First-principles data

When a sheet of NdLaSe6 (in the unit cell of NdLaTe6) is calculated with PBEsol, the density of electronic states g(E) within roughly 0.2 eV on either side of the Fermi level is 0.858 states/eV per atom, the degree of spin polarisation around E_F is 54.65 % and the highest spin magnetic moment among all atomic sites is 3.050 μ_B. When 1T-TiTe2 (P-3m1) (on the lattice of ZrTe2) is calculated with LDA, the density of electronic states g(E) within roughly 0.2 eV on either side of the Fermi level is 0.491 states/eV per atom and the mean carrier speed at the Fermi energy is 3.706 10⁵ m/s. When a sheet of TiSTe (uniaxial strain of +2% parallel to the shortest primitive vector) is calculated with PET-OMat-S (machine-learned potential), the E(ε) − E(0) is 1.957 meV/atom and the uniaxial stress as force per unit width (positive for tension) is 0.868 N/m. When GaAlN2 (P3m1) (+1% uniaxial strain along [1-100]) is calculated with PBE, the volume per atom is 11.3 Å^3/atom. We ran PBE on MoGeSi (I4mm) (remark: doubtful: it includes the strain energy of another functional's geometry) and found that its formation energy from the elements is -0.29 eV per atom. When a sheet of Bi3SbTe6 (+2.4% uniaxial strain along the shortest lattice vector, other dimensions fixed) is calculated with CHGNet 0.3.0 (machine-learned potential), the E(ε) − E(0) is 0.716 meV/atom and the uniaxial stress as force per unit width (positive for tension) is 0.250 N/m. Experiment gives LiTiS2 (P-3m1) a volume of 16.03 Å³/atom (diffraction). When layered LiTiS2 (P-3m1, trigonal) is calculated with vdW-DF-cx, the volume per atom is 15.7 Å^3/atom. We ran PBEsol on rhombohedral ordered Cd0.5Hg0.5S0.5Se0.5 (R3m, rhombohedral) (uniaxial strain ∥ [0001]: -1.5%) and found that its unit-cell edge length a is 4.258 Å, its c lattice constant is 20.41 Å, its mass density is 6.593 g/cc, its average nearest-neighbor distance is 2.555 Å, its min. Se–1NN distance is 2.614 Å and its maximum distance from Se to its first-shell neighbors is 2.652 Å. We ran r2SCAN on monoclinic Mg2CdIn2SiO8 (Cm, monoclinic) ((001)-plane biaxial strain: +1.6%) and found that its unit-cell edge length a is 17.61 Å, its lattice parameter b is 3.342 Å, its c lattice constant is 5.816 Å, its mass density is 5.351 g/cc, its average nearest-neighbor distance is 1.934 Å and its min. Si–1NN distance is 1.651 Å. We ran PBE on monoclinic AgSbS2 (C2/c, monoclinic) (remark: doubtful) and found that its m_h* (harmonic average over directions) is 1.149 m0. When monoclinic PtNi3Si4 (Pm, monoclinic) is calculated with r2SCAN, the density of electronic states g(E) within roughly 0.2 eV on either side of the Fermi level is 0.247 states/eV per atom. When TaVCN (Pmm2) (+1.5% uniaxial strain along [100], other dimensions held) is calculated with rSCAN, the density of electronic states g(E) within roughly 0.2 eV on either side of the Fermi level is 0.653 states/eV per atom. When Ce2SnO6 (P-3m1) is calculated with PBEsol, the volume per atom is 12.5 Å^3/atom. We ran PBE on monoclinic Si2GeN4 (P21/m, monoclinic) (uniaxial strain ∥ [100]: -1%) (remark: doubtful: it includes the strain energy of another functional's geometry) and found that its E(ε) − E(0) is 3.372 meV/atom. When Y4GaN5 (R-3m) is calculated with LDA, the m_h* (harmonic average over directions) is 0.499 m0. We ran Stillinger-Weber (force field) on orthorhombic Hg2CdSeTe2 (Imm2, orthorhombic) and found that its bulk modulus B_0 is 45 GPa. Experiment gives TiFe2 (P63/mmc) an ordered moment of 1.4 μB (for Fe, the largest, on the 6h site, at 4 K). We ran r2SCAN on C14 Laves phase TiFe2 (P63/mmc, hexagonal) (uniaxial strain ∥ [0001]: +3.6%) (remark: doubtful) and found that its density of electronic states g(E) within roughly 0.4 eV on either side of the Fermi level is 0.654 states/eV per atom, its degree of spin polarisation around E_F is -13.14 % and its highest spin magnetic moment among all atomic sites is 2.464 μ_B. When rhombohedral Mg2Cu3Zn (R-3m, rhombohedral) is calculated with MACE-MPA-0 (machine-learned potential), the C44 is 36.53 GPa. We ran PBEsol on tetragonal BaNi2As2 (I4/mmm) (at 16 GPa) and found that its volumetric strain is -16.35 %. When trigonal NbSi4C3Ge2 (P3m1, trigonal) is calculated with PBE, the density of electronic states g(E) within roughly 0.2 eV on either side of the Fermi level is 0.317 states/eV per atom. We ran r2SCAN on monoclinic GeSi5 (Cm, monoclinic) (+2.4% (001) biaxial strain, out-of-plane dimension fixed) and found that its average in-plane stress (tensile positive) is 4.752 GPa. When BaMnGe (P4/nmm) (-2.4% biaxial strain in the (001) plane) is calculated with r2SCAN, the total magnetic moment per atom is 0.00 μ_B/atom. When tetragonal ordered MgTe0.5S0.5 (P4/mmm, tetragonal) is calculated with PBEsol, the bulk modulus B_0 is 60 GPa. When tetragonal Li2PbGeS4 (I-4, tetragonal) is calculated with PBE+D3(BJ), the volume per atom is 23.5 Å^3/atom.